Calculated properties

At the HSE06 level, LaIr3Ni2 [P6/mmm, hexagonal] shows a calculated electronic band gap of 0.00 eV.

At the HSE06@PBE level, Zn2Cd2SSeTe2 [Amm2, orthorhombic] shows a calculated electronic band gap of 1.33 eV.

At the HISS level, Ca3ZnO [Pm-3m] (-2% biaxial strain in the (110) plane) shows a calculated electronic band gap of 0.00 eV.

According to PBEsol, TaN [P-62m] (+3% uniaxial strain along [1-100]) has a calculated electronic band gap of 0.00 eV. In experiments on unstrained TaN (ε, hexagonal, P-62m), the band gap is 0 eV (a metal, no gap).

According to r2SCAN0, ordered In0.75Ga0.25N [I-42m, tetragonal] has a calculated electronic band gap of 1.78 eV.

At the HSE06+D3(BJ) level, MoF5 [C2/m, monoclinic] shows a calculated electronic band gap of 2.04 eV.

According to PBEsol, hexagonal FeGe (uniaxial strain ∥ [0001]: +3%, transverse dimensions constant) has a calculated electronic band gap of 0.00 eV. Experiment gives unstrained FeGe (hexagonal kagome (CoSn type), P6/mmm) a band gap of 0 eV (metallic, no gap).

According to r2SCAN, Lu4Sc2CoO12 [P1] has a calculated electronic band gap of 0.00 eV.

At the HSEsol level, HfZrPdS6 [P1] shows a calculated electronic band gap of 1.47 eV.

At the HISS level, ScAuTe2 [R-3m, rhombohedral] (remark: doubtful) shows a calculated electronic band gap of 0.47 eV.

At the WC level, ordered Ta0.75Nb0.25Ru [I4/mmm, tetragonal] (+1.6% axial strain in the [110] direction) shows a calculated electronic band gap of 0.00 eV.

According to RS-DDH, C16H11BrO [P1] has a calculated electronic band gap of 4.07 eV.